Calculated properties

Task: estimate the HSE06 result for half-Heusler TaFeSb ((111) plane strained biaxially by +0.8%).
Answer: theoretical band gap E_g 1.6 eV
When unstrained TaFeSb (F-43m) is measured, the band gap is 0.53 eV (room-temperature FTIR reflectance).

Task: estimate the HSE06 result for LaZnGa [P4/nmm].
Answer: lowest zone-center optical phonon frequency (negative if imaginary) 87.64 1/cm

Q: What does DD-PBE0 give for ZnGaAsO [Pca21]?
A: The theoretical band gap E_g is 1.0 eV.

Q: What does PBEsol give for Ba2MgF6 [I4/mmm] ((001) plane strained biaxially by -0.75%)?
A: The volume per atom is 15 Å³/atom.

Q: What does rVV10 give for Pb2TeI2 [R-3m] (remark: without LO-TO splitting)?
A: The highest optical phonon frequency at Γ is 112 1/cm.

Task: estimate the optB88-vdW result for ZrAuIn2 [P4/mmm] (remark: without LO-TO splitting).
Answer: highest optical phonon frequency at Γ 186 1/cm

Task: estimate the HISS result for BaCuZn2 [R3m].
Answer: volume per atom 24 Å³/atom

Task: estimate the r2SCAN+D3(BJ)-ATM result for ZrTiO4 [I-4m2].
Answer: theoretical band gap E_g 2.6 eV
Experiment gives ZrTiO4 (alloy, Pbcn) a band gap of 3.65 eV (diffuse reflectance at room temperature).

Q: What does r2SCAN give for Rb2CdF2Cl2 [I4/mmm] (under an applied pressure of 1.5 GPa)?
A: The low-frequency dielectric constant is 6.

Task: estimate the MS-PBEl result for WPdNi4 [F-43m].
Answer: volume per atom 12 Å³/atom

Q: What does SevenNet-l3i5 (machine-learned potential) give for HfSSe [Pnma]?
A: The ΔH_f is -1.4 eV per atom.

Q: What does PBEsol give for ZrSn5N8 [R-3m] (remark: doubtful)?
A: The average ε_∞ is 8.838, the directionally averaged lattice thermal conductivity κ_L at 300 K is 21.31 W/mK, the κ_L (⊥ c, 300 K) is 20.75 W/mK, the c-axis lattice thermal conductivity at 300 K is 22.42 W/mK, the isotopically pure lattice thermal conductivity κ_pure at 300 K, averaged over x, y and z is 21.95 W/mK and the zero-frequency electronic refractive index (directional average) is 2.973.